DFT results

Within r2SCAN+U, yttrium barium copper oxide in No. 47 (remark: in its own antiferromagnetic order) is found to have a net moment of 0.0 μB/atom. α-manganese arsenide was studied in vdW-DF2, where its volume equals 18 Å³/atom. In experiments on MnAs (Pnma), the volume is 16.73 Å³/atom (diffraction). the cesium thulium cadmium telluride CsTmCdTe₃ in No. 63 was studied in PBE0, where its lattice constant a equals 4.493 Å, its lattice constant b equals 17.218 Å and its lattice constant c equals 11.759 Å. Experiment gives CsTmCdTe3 (Cmcm) a = 4.457, b = 16.824, c = 11.696 Å (293 K, diffraction, on the paper's own axes). γ-Ag2WO4 in Fd-3m was studied in rVV10, where its energy of formation equals -1.4 eV/atom. In the lab, Ag2WO4 (phase not stated) shows a formation enthalpy of -221.2 kcal/mol (298 K). Within MS2, B1 hafnium carbide is found to have an elastic constant C33 of 557 GPa, an elastic constant C44 of 180 GPa and an elastic constant C66 of 180 GPa. Measurements on it find a C44 of 180 GPa. 2H-tin disulfide in No. 164 was studied in vdW-DF2, where its theoretical least direct gap equals 0.89 eV. In the lab, it shows a smallest direct gap of 2.88 eV (CdI2 type, single crystal, forbidden direct transitions, optical absorption). Within HSE06 hybrid DFT, ferroelectric lithium tantalate in No. 161 is found to have a theoretical least direct gap of 5.45 eV. As measured, it has a smallest direct gap of 4.9 eV (298 K). Within optB88-vdW, B1 calcium sulfide is found to have a volume of 23 Å³/atom. Experiment gives it a volume of 23.03 Å³/atom (diffraction). calcium metagermanate perovskite in No. 62 was studied in SCAN, where its theoretical least direct gap equals 2.87 eV. BaV2O5(SeO3) in Pnma was studied in r2SCAN meta-GGA, where its volume equals 14 Å³/atom. As measured, BaV2O5(SeO3) (Pnma) has a volume of 14.02 Å³/atom (296 K, diffraction). xenotime holmium phosphate was studied in DFT (PBEsol) (remark: the highest of several in any direction), where its LO phonon at Γ equals 1164 cm⁻¹. rock-salt magnesium oxide was studied in BLYP, where its lattice constant a equals 4.274 Å. In experiments on it, a = 4.21 Å (powder, X-ray diffraction). orthorhombic calcium stannate was studied in MS2, where its energy of formation equals -2.3 eV/atom. Within r2SCAN0, molybdenum diiodide in No. 64 is found to have an energy of formation of -0.6 eV/atom. When it is measured, the formation enthalpy is -105 kJ/mol. K2Si2O5 in Cc was studied in LAK, where its theoretical least direct gap equals 4.94 eV. Sc₂Al intermetallic in No. 194 was studied in SCAN, where its spin moment of Sc equals 0.33 μB. Within r2SCAN meta-GGA, pseudo-hollandite TlCr₅Se₈ is found to have a net moment of 1.1 μB/atom. NiO in Fm-3m was studied in r2SCAN+D4, where its longitudinal speed of sound equals 7.21 km/s, its transverse speed of sound equals 3.84 km/s and its Debye temperature equals 612 K. In experiments on it, the longitudinal speed of sound is 6.6 km/s (293 K), the transverse speed of sound is 3.68 km/s (293 K) and the Debye temperature is 595 K (NaCl structure, calorimetric). epsilon-FeSi in P213 was studied in MS2, where its volume equals 11 Å³/atom. Within HSE06 hybrid DFT, indium antimonide-I (on the r2SCAN+rVV10 structure) is found to have a theoretical least direct gap of 0.37 eV. When it is measured, the band gap is 0.18 eV (cubic, 300 K). Within r2SCAN+rVV10, Sr₂CuO₂Br₂ in No. 139 is found to have an energy of formation of -2.2 eV/atom. tetragonal barium molybdate was studied in HSEsol, where its volume equals 16 Å³/atom. In the lab, it shows a volume of 16.67 Å³/atom (298 K, diffraction). Within revPBE, HfAg intermetallic in No. 129 is found to have a lattice constant a of 3.464 Å and a lattice constant c of 6.716 Å. Within rev-vdW-DF2, chalcopyrite copper gallium diselenide is found to have an isotropic shear modulus of 27.8 GPa, an isotropic Young's modulus of 72.7 GPa, an isotropic Poisson's ratio of 0.308, an elastic constant C11 of 86.4 GPa, an elastic constant C12 of 52.0 GPa and an elastic constant C13 of 51.8 GPa. strontium hafnate in No. 62 was studied in HSE06, corrected for spin-orbit coupling, where its theoretical least direct gap equals 5.76 eV. Measurements on SrHfO3 (Pnma) find a band gap of 6.1 eV (film, spectroscopic ellipsometry). Within BEEF-vdW, Heusler Ni₂MnSn in No. 225 is found to have an energy of formation of -0.2 eV/atom. As measured, it has a formation enthalpy of -119 kJ/mol (give or take 0.03, by high-temperature direct reaction calorimetry). FeB-type manganese monoboride was studied in DFT-LDA, where its volume equals 8 Å³/atom. In experiments on it, the volume is 8.59 Å³/atom (300 K, diffraction). Within revPBE, Er₃Al₅O₁₂ garnet (remark: 4f levels left out) is found to have a theoretical band gap of 4.9 eV. Within revPBE+D3, wurtzite copper hydride is found to have an isotropic shear modulus of 38.1 GPa, an isotropic Young's modulus of 104 GPa, an isotropic Poisson's ratio of 0.370, an elastic constant C11 of 185 GPa, an elastic constant C12 of 111 GPa and an elastic constant C13 of 107 GPa. Within DFT (PBEsol), MnWO4 in P2/c is found to have a static permittivity of 22. When it is measured, the static permittivity is 14.3 (298 K, eps22 component, 5-500 kHz). CsTa₃O₆(SeO₃)₂ in No. 164 was studied in SCAN, where its volume equals 16 Å³/atom. In the lab, it shows a volume of 15.47 Å³/atom (293 K, diffraction). cubic potassium cobalt fluoride was studied in HSEsol, where its volume equals 13 Å³/atom. As measured, it has a volume of 13.49 Å³/atom (diffraction).